First-principles data

crystal & space group & case & theory & remark & result & lab value \\
\hline
MnP₂V & P-3m1, No. 164 & - & DFT-PBEsol & - & formation enthalpy -0.75 eV per atom & - \\
AgAsClIn & I2₁2₁2₁, No. 24 & under biaxial strain of -1% in the (001) plane & r2SCAN+D3(BJ) & - & computed direct gap E_g,dir 0.695 eV & - \\
Cr2Se3 & R-3 & +2.25% uniaxial strain along [0001] & hybrid DFT (HSE06) & - & net spin moment 0.00 Bohr magnetons per atom & - \\
CoPb₂S₄Zn & P4/mmm, No. 123 & - & optB86b-vdW & - & net spin moment 0.20 Bohr magnetons per atom & - \\
TiTaC & Imma & +1.5% biaxial strain in the (001) plane & PET-OMAD-S (machine-learned potential) & - & volume per atom 13.4 Å³ per atom & - \\
fluorite-type O₂Sn & - & - & revPBE & doubtful & DOS near E_F (about ±0.2 eV) 0.013 states/eV per atom & - \\
Rh & Fm-3m, No. 225 & - & rSCAN & - & DOS near E_F (about ±0.2 eV) 1.261 states/eV per atom; Fermi-surface average of v_F 6.315 10⁵ m/s & - \\
FeB-type SiTi & Pnma, No. 62 & - & DFT-PBE & - & distance from titanium to the furthest atom in its first coordination sphere 2.771 Å & - \\
cubic O₃SnSr & - & - & rigid-ion Morse (force field) & - & v_L (polycrystal) 6.670 km/s; transverse sound velocity v_t of the polycrystalline aggregate 3.849 km/s; Debye characteristic temperature from elastic data 534.8 K & - \\
CoMn & Pm-3m, No. 221 & - & DFT-PBEsol & - & incompressibility 226 GPa & - \\
Cu₄Eu₂GeSi₃ & P4mm, No. 99 & - & PBE+U & - & a-axis lattice constant 4.173 Å; lattice parameter c 10.03 Å & - \\
Co₂NiRu₂Si₁₀ & R3m, No. 160 & - & DFT-PBEsol & - & computed bandgap energy 0.00 eV & - \\
Ge2SiN4 & Cc & -3% uniaxial strain along [010] & DFT (r2SCAN) & - & a-axis lattice constant 6.842 Å; unit-cell parameter b 9.163 Å; lattice parameter c 5.804 Å; ρ_calc 5.170 g/cm³; average nearest-neighbor distance 1.771 Å; shortest bond length from N to its first coordination sphere 1.725 Å & - \\
GaO₄Ta & Cmc2₁, No. 36 & under biaxial strain of +1% in the (010) plane & DFT-PBE & - & strain energy E_s 1.216 meV per atom; mean in-plane normal stress in the tension-positive convention 1.685 GPa & - \\
BiKO₆Sn₂ & Amm2, No. 38 & - & DFT-PBEsol & - & volume per atom 13.7 Å³ per atom & - \\
BaGeO₉Si₃ & P-6c2, No. 188 & - & MACE-MPA-0 (machine-learned potential) & - & C44 60.44 GPa; ν (Hill average) 0.275; v_L (polycrystal) 7.252 km/s; transverse sound velocity v_t of the polycrystalline aggregate 4.037 km/s; Debye characteristic temperature from elastic data 564.1 K & - \\
C₂N₂Nb₃Zr & P-3m1, No. 164 & ordered P-3m1 structure with 25% unlike-atom pairs & SevenNet-l3i5 (machine-learned potential) & - & volume per atom 11.5 Å³ per atom & - \\
LaNaO₆Ti₂ & P4/mmm, No. 123 & under 12 GPa & DFT-PBE & - & a-axis lattice constant 3.813 Å; lattice parameter c 7.728 Å; ρ_calc 5.227 g/cm³; average nearest-neighbor distance 2.056 Å; avg. NN distance at the Ti site (6 neighbors) 1.922 Å & - \\
N₃TaWZr & P3m1, No. 156 & under 10 GPa & DFT-PBEsol & - & DOS near E_F (about ±0.2 eV) 0.416 states/eV per atom & - \\
MnS & P6₃/mmc, No. 194 & uniaxial [0001] strain of -2.4% & PET-OMat-S (machine-learned potential) & - & strain energy E_s 2.630 meV per atom; longitudinal stress in uniaxial tension (+) or compression (−) -2.789 GPa & - \\
CO₄Si & C2, No. 5 & - & DFT (LDA) & - & effective mass of electrons 3.73 m_e & - \\
BGaP₂ & P-6m2, No. 187 & - & DFT (r2SCAN) & doubtful: the gap is so narrow that the bands may be inverted & hole effective mass m_h* harmonically averaged over directions 0.660 m_e & - \\
WMoO6 & Cmm2 & at 3 GPa & PET-OMAD-S (machine-learned potential) & - & volume per atom 13.7 Å³ per atom & - \\
BrCrO & - & atomically thin sheet, in-plane strain: +3%, biaxial & HSEsol & - & max. atomic spin moment m_s 2.969 Bohr magnetons & - \\
PtSiCSn & P3m1 & at 3 GPa & DFT-PBE & - & relative volume change -2.602 % & - \\
CGa₂S & R3m, No. 160 & uniaxial [0001] strain of +2%, laterally clamped & MS2 & - & effective mass of electrons 0.33 m_e & - \\
CFK₃O₃ & R-3c, No. 167 & under biaxial strain of -2% in the (10-10) plane & DFT-PBE & - & lattice parameter c 16.10 Å; ρ_calc 2.452 g/cm³; average nearest-neighbor distance 1.958 Å; shortest bond length from C to its first coordination sphere 1.303 Å; distance from carbon to the furthest atom in its first coordination sphere 1.303 Å; strain along the (10-10) plane normal 1.867 % & unstrained CFK3O3 (R-3c): a = 7.418, c = 16.392 Å \\
GaIn₅N₆ & P3m1, No. 156 & uniaxial [0001] strain of +0.5% & hybrid DFT (HSE06) & - & computed direct gap E_g,dir 0.706 eV & - \\
Co₂Fe₃Ni & P-3m1, No. 164 & - & DFT-PBE & - & a-axis lattice constant 4.022 Å; lattice parameter c 4.936 Å; ρ_calc 8.263 g/cm³; average nearest-neighbor distance 2.456 Å & - \\
HfLi₂O₃ & C2/m, No. 12 & under biaxial strain of +3% in the (001) plane & DFT (LDA) & - & lowest zone-centre optic mode frequency (negative when imaginary) 167.8 1/cm; average high-frequency dielectric constant 3.773; long-wavelength index of refraction (isotropic average) 1.942 & - \\
STeV & P3m1, No. 156 & fixed HfSTe cell & rVV10 & - & average nearest-neighbor distance 2.594 Å; avg. 1NN shell distance (V site) 2.556 Å & - \\
fluorite PrO2 & Fm-3m & at 4 GPa & DFT-PBEsol & - & a-axis lattice constant 5.320 Å; ρ_calc 7.627 g/cm³; average nearest-neighbor distance 2.304 Å; shortest bond length from Pr to its first coordination sphere 2.304 Å; distance from praseodymium to the furthest atom in its first coordination sphere 2.304 Å; relative volume change -2.032 % & PrO2 (fluorite, Fm-3m) at ambient pressure: a = 5.393 Å (powder, diffraction) \\